Calculated properties

## MnLi in Pm-3m
PBE results
largest local spin magnetic moment μ_spin: 3.789 μB

## WTi2ReS8 in P-6m2
r2SCAN results
largest local spin magnetic moment μ_spin: 0.559 μB

## double perovskite Ba2LuRuO6
revPBE results
remark: not the ground state
largest local spin magnetic moment μ_spin: 1.821 μB
experimental value: ordered moment = 2.43 μB (powder, for Ru, 5 K, elastic neutron scattering)

## K4CaNi3F12 in Cmmm
PBE+U results
largest local spin magnetic moment μ_spin: 1.850 μB

## spinel Ni2GeO4
PBE+U results
largest local spin magnetic moment μ_spin: 1.780 μB
experimental value: ordered moment = 2.2 μB (spinel, for Ni, neutron diffraction)

## NaCr4O8 in P1
r2SCAN results
largest local spin magnetic moment μ_spin: 2.580 μB

## VTaO4 in P-4m2
PBE results
remark: doubtful
largest local spin magnetic moment μ_spin: 1.841 μB

## YbMnO2 in R-3m
PBE results
remark: not the ground state; 4f moments left out
largest local spin magnetic moment μ_spin: 4.437 μB

## rhodochrosite (MnCO3), ferromagnetic configuration
PBE+U results
largest local spin magnetic moment μ_spin: 4.658 μB
experimental value: MnCO3 (calcite, R-3c): ordered moment = 5 μB (for Mn)

## rutile MoO2 in P42/mnm
HSE06 results
largest local spin magnetic moment μ_spin: 1.171 μB

## BiMn2ScO6 in R3, biaxially strained by -1.6% in the (0001) plane
LDA+U results
largest local spin magnetic moment μ_spin: 4.350 μB
strain-induced change in total energy: 5.992 meV/atom
average in-plane stress (tensile positive): -5.209 GPa

## Li3SbNi2O6 in C2/m, C2/m order with 67% unlike pairs
LDA+U results
largest local spin magnetic moment μ_spin: 1.667 μB
experimental value: Li3SbNi2O6 (C2/m): ordered moment = 1.62 μB (for Ni, low-temperature neutron powder diffraction)

## pyrophanite (MnTiO3), biaxially strained by -4.5% in the (0001) plane, cell otherwise fixed
AM05 results
largest local spin magnetic moment μ_spin: 4.028 μB
experimental value: unstrained MnTiO3 (trigonal, R-3): ordered moment = 4.55 μB (for Mn, 4.2 K)

## Eu5Pt2Ga3 in Cmcm
PBE+U results
largest local spin magnetic moment μ_spin: 6.800 μB

## HfV3O8 in Pm
PW91 results
largest local spin magnetic moment μ_spin: 1.122 μB

## Bi2FeAlO6 in P4/mmm, at 1.5 GPa
PBEsol results
remark: doubtful
largest local spin magnetic moment μ_spin: 1.893 μB

## FeCo2As2O9 in I4cm
PBE+U results
largest local spin magnetic moment μ_spin: 3.690 μB

## NaCo3C in Amm2
PBE results
largest local spin magnetic moment μ_spin: 0.710 μB

## hexagonal Gd2O3 in P-3m1, +2.4% uniaxial deformation along [0001]
PBE results
largest local spin magnetic moment μ_spin: 6.773 μB
strain-induced change in total energy: 2.692 meV/atom
uniaxial normal stress (compression negative): 2.733 GPa

## CaCr3Co4O12 in Im-3
r2SCAN results
largest local spin magnetic moment μ_spin: 2.950 μB

## Ag2Ni2OF6 in Fd-3m
r2SCAN results
largest local spin magnetic moment μ_spin: 1.780 μB

## EuIn2Al2 in Imm2
PBE results
largest local spin magnetic moment μ_spin: 6.605 μB

## perovskite InCrO3
HSE06 results
remark: not the ground state
largest local spin magnetic moment μ_spin: 2.443 μB
experimental value: ordered moment = 2.5 μB (for Cr, at 1.5 K, by neutron diffraction, on a polycrystal)

## NaLiFe2F6 in Amm2, -0.5% uniaxial deformation along [100]
PBEsol results
largest local spin magnetic moment μ_spin: 3.642 μB
strain-induced change in total energy: 0.125 meV/atom
uniaxial normal stress (compression negative): -0.504 GPa

## AgMoO3 in Pm-3m, using the AgNbO3 cell parameters
PBE results
largest local spin magnetic moment μ_spin: 0.230 μB

## HfRuTi2O8 in P2, using the HfZrTi2O8 cell parameters
PBEsol results
largest local spin magnetic moment μ_spin: 1.373 μB

## CuNiWO4 in Cmcm
r2SCAN results
largest local spin magnetic moment μ_spin: 1.630 μB

## MnTi2SnO6 in R3
PBEsol results
largest local spin magnetic moment μ_spin: 4.282 μB

## MnHg2O3 in Pmmn
r2SCAN results
largest local spin magnetic moment μ_spin: 4.390 μB

## LiPtCrF6 in P-31c
r2SCAN results
largest local spin magnetic moment μ_spin: 2.810 μB

## NaTiV2O6 in Cm
rev-vdW-DF2 results
largest local spin magnetic moment μ_spin: 1.429 μB

## VCl2 in C2/m
PBE+D2 results
largest local spin magnetic moment μ_spin: 2.317 μB